Calculated properties

MoPt2-type Ni2V, (100) in-plane biaxial strain of -0.5% by DFT (r2SCAN) → average volume per atom 11.1 Å3/atom [measured: unstrained Ni2V (Immm): volume 11.57 Å³/atom (diffraction)]
PtSnS2Se2 in P2/m, #10 by PBE+D3(BJ) → average volume per atom 21.6 Å3/atom
CuPt-ordered In2PAs in R3m, #160, uniaxial strain ∥ [0001]: +0.5% by PET-OMAD-S (machine-learned potential) → average volume per atom 26.9 Å3/atom
GeSi5 in P3m1, #156, at a pressure of 2 GPa by PET-MAD-S 1.6 (machine-learned potential) → average volume per atom 20.1 Å3/atom